Q: What does SevenNet-l3i5 (machine-learned potential) give for CuAu-ordered InGaP2 [P-4m2]?
A: The bulk modulus is 63 GPa.

Task: estimate the DFT (PBE) result for cubic C [Fd-3m] (-1% biaxial strain in the (111) plane) (remark: without LO-TO splitting).
Answer: highest zone-center phonon 1329 cm-1
In the lab, unstrained C (diamond, Fd-3m) shows a highest zone-centre phonon of 1332 cm⁻¹ (single crystal, T2g, Raman).

Q: What does PET-OMat-S (machine-learned potential) give for CoNi3Ge2Si2 [Pm] (+1.6% biaxial strain in the (010) plane)?
A: The volume is 12.8 Å³/atom.

Task: estimate the DFT (PBEsol) result for orthorhombic BaCo2CN [Fmmm] (+3% biaxial strain in the (001) plane).
Answer: volume 17.2 Å³/atom

Q: What does DFT (r2SCAN) give for SnMoS2Se2 [Cm] (remark: doubtful)?
A: The density of states within about 0.2 eV of the Fermi level is 0.314 states/eV per atom.

Task: estimate the DFT (PBEsol) result for WMoO6 [P4/n].
Answer: computed band gap 0.76 eV

Task: estimate the DFT (PBEsol) result for Cu2GaAlO4 [P-3m1].
Answer: computed smallest direct gap 2.157 eV

Task: estimate the GFN1-xTB (tight binding) result for trigonal Si3Ge2Sn [P3m1] (+1% uniaxial strain along [0001]).
Answer: energy relative to the unstrained cell 0.904 meV/atom and uniaxial stress, positive in tension 1.180 GPa

Task: estimate the DFT (PBEsol) result for cubic Pb2FeCoO6 [Fm-3m].
Answer: magnetic moment 0.55 μB/atom

Task: estimate the MACE-MPA-0 (machine-learned potential) result for TaSiCSn [P3m1].
Answer: volume 16.8 Å³/atom

Q: What does DFT (PBEsol) give for trigonal LiAgB2C2 [P-3m1]?
A: The volume is 8.7 Å³/atom.

Q: What does PET-MAD-S 1.6 (machine-learned potential) give for W2MoO9 [Cmmm] (-1% biaxial strain in the (010) plane)?
A: The volume is 14.6 Å³/atom.

Task: estimate the PET-OMAD-S (machine-learned potential) result for rhombohedral BiInS3 [R3c].
Answer: formation energy -0.46 eV/atom

Q: What does AM05 give for beta-V2H [C2/m] (-3% biaxial strain in the (001) plane)?
A: The density of states within about 0.2 eV of the Fermi level is 0.709 states/eV per atom and the mean Fermi velocity is 3.605 10⁵ m/s.

Task: estimate the DFT (PBE) result for ferroelectric LiNbO3 [R3c] (started as Cc).
Answer: density 4.515 g/cm³, mean distance to the nearest neighbour 1.924 Å, lattice constant a 5.186 Å, lattice constant c 14.01 Å and shortest distance from Nb to another atom 1.885 Å
In the lab, LiNbO3 (R3c) shows a density of 4.64 g/cm³ (trigonal, X-ray density) and a = 5.148, c = 13.863 Å (trigonal, 298 K).

Task: estimate the PET-OMAD-S (machine-learned potential) result for trigonal InAlPSb [P3m1].
Answer: volume 27.1 Å³/atom

Task: estimate the DFT (r2SCAN) result for monoclinic In5AlAs6 [Cm] (-3% uniaxial strain along [100]).
Answer: energy relative to the unstrained cell 7.159 meV/atom and uniaxial stress, positive in tension -2.785 GPa

Q: What does SCC-DFTB (tight binding) give for 2H-Ag (+0.75% biaxial strain in the (11-20) plane)?
A: The volume is 19.4 Å³/atom.
As measured, unstrained Ag (P63/mmc) has a volume of 17.81 Å³/atom (diffraction).

Task: estimate the PBEsol+D3(BJ)-ATM result for AlSb.
Answer: volume 28.4 Å³/atom
Experimentally, it has a volume of 28.86 Å³/atom (diffraction).

Task: estimate the r2SCAN+rVV10 result for NaYBiI [P4/mmm] (remark: doubtful: it includes the strain energy of another functional's geometry).
Answer: formation energy -1.23 eV/atom

Q: What does PET-OMAD-S (machine-learned potential) give for monoclinic In3AlN4 [Pm] (-1% uniaxial strain along [100])?
A: The energy relative to the unstrained cell is 0.943 meV/atom and the uniaxial stress, positive in tension is -2.137 GPa.

Task: estimate the PET-OMAD-S (machine-learned potential) result for MgZn3S3Se [R3m] (+1% uniaxial strain along [1-100]).
Answer: energy relative to the unstrained cell 0.475 meV/atom and uniaxial stress, positive in tension 0.750 GPa

Q: What does AM05 give for tetragonal InGaAl2Sb4 [P-4m2]?
A: The formation energy is -0.10 eV/atom.

Q: What does MACE-MPA-0 (machine-learned potential) give for M'-type YTaO4 (started as P2/c)?
A: The volume is 12.7 Å³/atom.
In the lab, it shows a volume of 12.22 Å³/atom (diffraction).